compound, space group, case, functional, result, measured
cubic In6PtGe2O9, No. 225, (001)-plane biaxial strain: +0.5%, PBE, ρ_calc 7.259 g/cm³; average distance from each atom to its closest neighbor 2.056 Å; smallest first-neighbour distance of oxygen 1.782 Å; largest O–ligand distance in the first coordination shell 2.652 Å; strain perpendicular to the (001) plane -0.577 %, -
rhombohedral LaAlO3, No. 167, (11-20)-plane biaxial strain: +3%, LDA, min. optical phonon freq. at Γ (imag. as negative) -60.97 cm⁻¹; ⟨ε_∞⟩ 4.728; long-wavelength refractive index n_∞ averaged over polarisation directions 2.174, "unstrained LaAlO3 (R-3c): refractive index 2 (at 1240 nm, spectroscopic ellipsometry); unstrained LaAlO3 (perovskite, R-3c): electronic permittivity 4.51 (single crystal, FTIR reflectivity with factorized TO-LO fit)"